Simulation summary

| compound | symmetry | functional | result | expt. |
|---|---|---|---|---|
| La3Al5O12 | Ia-3d | Boltzmann equation in r2SCAN | share of the lattice thermal conductivity that is tunnelling between modes at 300 K by the Boltzmann equation in r2SCAN 12.40 %; ratio of the best direction's lattice thermal conductivity to the worst's at 300 K by the Boltzmann equation in r2SCAN 1.00; lattice thermal conductivity in r2SCAN at 300 K in the worst direction 7.80 W/(m K); mean width of the phonons, as a share of their frequency, at 300 K by the Boltzmann equation in r2SCAN 1.40 %; mean lattice thermal conductivity at 300 K by the Boltzmann equation in r2SCAN 7.77 W/(m K) | - |
| Li2CaGeO4 | I-42m | Boltzmann equation in r2SCAN | share of the lattice thermal conductivity that is tunnelling between modes at 300 K by the Boltzmann equation in r2SCAN 4.52 %; ratio of the best direction's lattice thermal conductivity to the worst's at 300 K by the Boltzmann equation in r2SCAN 1.55; lattice thermal conductivity in its worst direction at 300 K by the Boltzmann equation in r2SCAN 5.67 W/(m K); mean width of the phonons, as a share of their frequency, at 300 K by the Boltzmann equation in r2SCAN 1.87 %; mean lattice thermal conductivity in r2SCAN at 300 K 7.74 W/(m K) | - |
| alpha-GeSe | Pnma | Boltzmann equation in r2SCAN+D4 | share of the lattice thermal conductivity that is tunnelling between modes at 300 K by the Boltzmann equation in r2SCAN 1.99 %; mean lattice thermal conductivity at 300 K by the Boltzmann equation in r2SCAN 4.88 W/(m K); mean width of the phonons, as a share of their frequency, in r2SCAN with dispersion forces at 300 K 0.9 %; lattice thermal conductivity in r2SCAN with dispersion forces at 300 K in the worst direction 1.46 W/(m K); ratio of the best direction's lattice thermal conductivity to the worst's at 300 K by the Boltzmann equation in r2SCAN 6.44 | thermal conductivity 2.2 W/(m K) (polycrystal, 300 K) |
| MgZnS2 | P-4m2 | Boltzmann equation in r2SCAN | share of the lattice thermal conductivity that is tunnelling between modes at 300 K by the Boltzmann equation in r2SCAN 0.53 %; ratio of the best direction's lattice thermal conductivity to the worst's at 300 K by the Boltzmann equation in r2SCAN 1.26; lattice thermal conductivity in its worst direction at 300 K by the Boltzmann equation in r2SCAN 15.03 W/(m K); mean width of the phonons, as a share of their frequency, at 300 K by the Boltzmann equation in r2SCAN 0.96 %; mean lattice thermal conductivity in r2SCAN at 300 K 17.6 W/(m K) | - |
| Ba2 Ga2 O5 | Pbca | Boltzmann equation in r2SCAN | share of the lattice thermal conductivity that is tunnelling between modes at 300 K by the Boltzmann equation in r2SCAN 25.39 %; mean width of the phonons, as a share of their frequency, in r2SCAN at 300 K 2.7 % | - |
| RuSi2 | Cmce | Boltzmann equation in r2SCAN | share of the lattice thermal conductivity that is tunnelling between modes at 300 K by the Boltzmann equation in r2SCAN 2.00 %; ratio of the best direction's lattice thermal conductivity to the worst's at 300 K by the Boltzmann equation in r2SCAN 1.14; lattice thermal conductivity in its worst direction at 300 K by the Boltzmann equation in r2SCAN 18.79 W/(m K); mean width of the phonons, as a share of their frequency, in r2SCAN at 300 K 0.4 %; mean lattice thermal conductivity at 300 K by the Boltzmann equation in r2SCAN 19.93 W/(m K) | - |
| chalcopyrite-type ZnSiP2 | - | Boltzmann equation in r2SCAN+rVV10 | share of the lattice thermal conductivity that is tunnelling between modes at 300 K by the Boltzmann equation in r2SCAN 0.55 %; ratio of the best direction's lattice thermal conductivity to the worst's at 300 K by the Boltzmann equation in r2SCAN 1.00; lattice thermal conductivity in its worst direction at 300 K by the Boltzmann equation in r2SCAN 28.69 W/(m K); mean width of the phonons, as a share of their frequency, at 300 K by the Boltzmann equation in r2SCAN 0.63 %; mean lattice thermal conductivity in r2SCAN with dispersion forces at 300 K 28.8 W/(m K) | - |
| Al1 Ga1 Sb2 | I-42d | Boltzmann equation in r2SCAN+rVV10 | share of the lattice thermal conductivity that is tunnelling between modes at 300 K by the Boltzmann equation in r2SCAN 0.37 %; ratio of the best direction's lattice thermal conductivity to the worst's at 300 K by the Boltzmann equation in r2SCAN 1.08; lattice thermal conductivity in its worst direction at 300 K by the Boltzmann equation in r2SCAN 39.72 W/(m K); mean width of the phonons, as a share of their frequency, at 300 K by the Boltzmann equation in r2SCAN 0.43 %; mean lattice thermal conductivity at 300 K by the Boltzmann equation in r2SCAN 41.76 W/(m K) | - |
| Sc3Al5O12 | Ia-3d | Boltzmann equation in r2SCAN | share of the lattice thermal conductivity that is tunnelling between modes at 300 K by the Boltzmann equation in r2SCAN 32.08 %; ratio of the best direction's lattice thermal conductivity to the worst's at 300 K by the Boltzmann equation in r2SCAN 1.00; lattice thermal conductivity in its worst direction at 300 K by the Boltzmann equation in r2SCAN 5.16 W/(m K); mean width of the phonons, as a share of their frequency, at 300 K by the Boltzmann equation in r2SCAN 2.57 %; mean lattice thermal conductivity at 300 K by the Boltzmann equation in r2SCAN 5.16 W/(m K) | - |
| Al4 Ca2 O18 Si5 | Cccm | Boltzmann equation in r2SCAN | share of the lattice thermal conductivity that is tunnelling between modes at 300 K by the Boltzmann equation in r2SCAN 11.88 %; mean width of the phonons, as a share of their frequency, at 300 K by the Boltzmann equation in r2SCAN 1.27 % | - |
| CdNb2O6 | Pbcn | Boltzmann equation in r2SCAN | share of the lattice thermal conductivity that is tunnelling between modes at 300 K by the Boltzmann equation in r2SCAN 13.36 %; ratio of the best direction's lattice thermal conductivity to the worst's at 300 K by the Boltzmann equation in r2SCAN 1.79; lattice thermal conductivity in its worst direction at 300 K by the Boltzmann equation in r2SCAN 3.08 W/(m K); mean width of the phonons, as a share of their frequency, at 300 K by the Boltzmann equation in r2SCAN 2.18 %; mean lattice thermal conductivity in r2SCAN at 300 K 4.13 W/(m K) | - |
| Pb1 S2 | P-3m1 | Boltzmann equation in r2SCAN+rVV10 | share of the lattice thermal conductivity that is tunnelling between modes at 300 K by the Boltzmann equation in r2SCAN 2.00 %; ratio of the best direction's lattice thermal conductivity to the worst's at 300 K by the Boltzmann equation in r2SCAN 4.37; lattice thermal conductivity in its worst direction at 300 K by the Boltzmann equation in r2SCAN 1.26 W/(m K); mean width of the phonons, as a share of their frequency, at 300 K by the Boltzmann equation in r2SCAN 3.70 %; mean lattice thermal conductivity at 300 K by the Boltzmann equation in r2SCAN 4.10 W/(m K) | - |
| Ca1 Li1 Mg1 N3 Si1 | C2/m | Boltzmann equation in r2SCAN | share of the lattice thermal conductivity that is tunnelling between modes at 300 K by the Boltzmann equation in r2SCAN 11.00 %; ratio of the best direction's lattice thermal conductivity to the worst's at 300 K by the Boltzmann equation in r2SCAN 1.37; lattice thermal conductivity in r2SCAN at 300 K in the worst direction 4.56 W/(m K); mean width of the phonons, as a share of their frequency, at 300 K by the Boltzmann equation in r2SCAN 2.40 %; mean lattice thermal conductivity at 300 K by the Boltzmann equation in r2SCAN 5.50 W/(m K) | - |
| Se1 Si1 Y2 | I41/amd | Boltzmann equation in r2SCAN | share of the lattice thermal conductivity that is tunnelling between modes at 300 K by the Boltzmann equation in r2SCAN 1.36 %; mean width of the phonons, as a share of their frequency, at 300 K by the Boltzmann equation in r2SCAN 0.48 % | - |
| Be1 Cd4 Te5 | I-4 | Boltzmann equation in r2SCAN | share of the lattice thermal conductivity that is tunnelling between modes at 300 K by the Boltzmann equation in r2SCAN 2.21 %; ratio of the best direction's lattice thermal conductivity to the worst's at 300 K by the Boltzmann equation in r2SCAN 1.15; lattice thermal conductivity in its worst direction at 300 K by the Boltzmann equation in r2SCAN 3.54 W/(m K); mean width of the phonons, as a share of their frequency, at 300 K by the Boltzmann equation in r2SCAN 1.35 %; mean lattice thermal conductivity in r2SCAN at 300 K 3.9 W/(m K) | - |
| thiogallate-type CdAl2Se4 | - | Boltzmann equation in r2SCAN | share of the lattice thermal conductivity that is tunnelling between modes at 300 K by the Boltzmann equation in r2SCAN 1.00 %; ratio of the best direction's lattice thermal conductivity to the worst's at 300 K by the Boltzmann equation in r2SCAN 1.05; lattice thermal conductivity in its worst direction at 300 K by the Boltzmann equation in r2SCAN 4.81 W/(m K); mean width of the phonons, as a share of their frequency, at 300 K by the Boltzmann equation in r2SCAN 1.00 %; mean lattice thermal conductivity at 300 K by the Boltzmann equation in r2SCAN 4.88 W/(m K); mean lattice thermal conductivity in r2SCAN at 300 K in grains of 20 nm 1.26 W/(m K) | - |
| Cu2 Ge1 S3 Se1 Zn1 | Cm | Boltzmann equation in r2SCAN | share of the lattice thermal conductivity that is tunnelling between modes at 300 K by the Boltzmann equation in r2SCAN 1.76 %; ratio of the best direction's lattice thermal conductivity to the worst's at 300 K by the Boltzmann equation in r2SCAN 1.18; lattice thermal conductivity in its worst direction at 300 K by the Boltzmann equation in r2SCAN 6.72 W/(m K); mean width of the phonons, as a share of their frequency, at 300 K by the Boltzmann equation in r2SCAN 2.40 %; mean lattice thermal conductivity in r2SCAN at 300 K 7.19 W/(m K) | - |
| As1 Zn1 | Pbca | Boltzmann equation in r2SCAN | share of the lattice thermal conductivity that is tunnelling between modes at 300 K by the Boltzmann equation in r2SCAN 6.18 %; ratio of the best direction's lattice thermal conductivity to the worst's at 300 K by the Boltzmann equation in r2SCAN 1.24; lattice thermal conductivity in its worst direction at 300 K by the Boltzmann equation in r2SCAN 2.88 W/(m K); mean width of the phonons, as a share of their frequency, at 300 K by the Boltzmann equation in r2SCAN 3.95 %; mean lattice thermal conductivity in r2SCAN at 300 K 3.3 W/(m K) | thermal conductivity 2 W/(m K) (295 K, total conductivity measured at 2-400 K) |
| Se2 Te1 Y2 | Immm | Boltzmann equation in r2SCAN | share of the lattice thermal conductivity that is tunnelling between modes at 300 K by the Boltzmann equation in r2SCAN 1.89 %; ratio of the best direction's lattice thermal conductivity to the worst's at 300 K by the Boltzmann equation in r2SCAN 1.84; lattice thermal conductivity in its worst direction at 300 K by the Boltzmann equation in r2SCAN 3.38 W/(m K); mean width of the phonons, as a share of their frequency, at 300 K by the Boltzmann equation in r2SCAN 2.37 %; mean lattice thermal conductivity at 300 K by the Boltzmann equation in r2SCAN 5.15 W/(m K) | - |
| chalcopyrite ZnGeAs2 | - | Boltzmann equation in r2SCAN | share of the lattice thermal conductivity that is tunnelling between modes at 300 K by the Boltzmann equation in r2SCAN 1.00 %; ratio of the best direction's lattice thermal conductivity to the worst's at 300 K by the Boltzmann equation in r2SCAN 1.05; lattice thermal conductivity in its worst direction at 300 K by the Boltzmann equation in r2SCAN 19.30 W/(m K); mean width of the phonons, as a share of their frequency, at 300 K by the Boltzmann equation in r2SCAN 0.70 %; mean lattice thermal conductivity at 300 K by the Boltzmann equation in r2SCAN 19.60 W/(m K) | thermal conductivity 11 W/(m K) (300 K) |
| ZnBeTe2 | P-4m2 | Boltzmann equation in r2SCAN+rVV10 | share of the lattice thermal conductivity that is tunnelling between modes at 300 K by the Boltzmann equation in r2SCAN 0.19 %; ratio of the best direction's lattice thermal conductivity to the worst's at 300 K by the Boltzmann equation in r2SCAN 1.20; lattice thermal conductivity in its worst direction at 300 K by the Boltzmann equation in r2SCAN 18.85 W/(m K); mean width of the phonons, as a share of their frequency, at 300 K by the Boltzmann equation in r2SCAN 0.51 %; mean lattice thermal conductivity at 300 K by the Boltzmann equation in r2SCAN 21.36 W/(m K); mean lattice thermal conductivity in r2SCAN with dispersion forces at 300 K in grains of 20 nm 4.08 W/(m K) | - |
| Ba1 Ir1 O4 | P-1 | Boltzmann equation in r2SCAN | share of the lattice thermal conductivity that is tunnelling between modes at 300 K by the Boltzmann equation in r2SCAN 11.94 %; mean width of the phonons, as a share of their frequency, at 300 K by the Boltzmann equation in r2SCAN 3.93 % | - |
| orthorhombic CaMnO3 | - | Boltzmann equation in r2SCAN | share of the lattice thermal conductivity that is tunnelling between modes at 300 K by the Boltzmann equation in r2SCAN 8.25 %; mean width of the phonons, as a share of their frequency, at 300 K by the Boltzmann equation in r2SCAN 1.71 % | - |
| O4 Sc1 Y1 | C2/m | Boltzmann equation in r2SCAN | share of the lattice thermal conductivity that is tunnelling between modes at 300 K by the Boltzmann equation in r2SCAN 2.79 %; ratio of the best direction's lattice thermal conductivity to the worst's at 300 K by the Boltzmann equation in r2SCAN 1.42; lattice thermal conductivity in its worst direction at 300 K by the Boltzmann equation in r2SCAN 10.29 W/(m K); mean width of the phonons, as a share of their frequency, at 300 K by the Boltzmann equation in r2SCAN 1.34 %; mean lattice thermal conductivity in r2SCAN at 300 K 12.84 W/(m K) | - |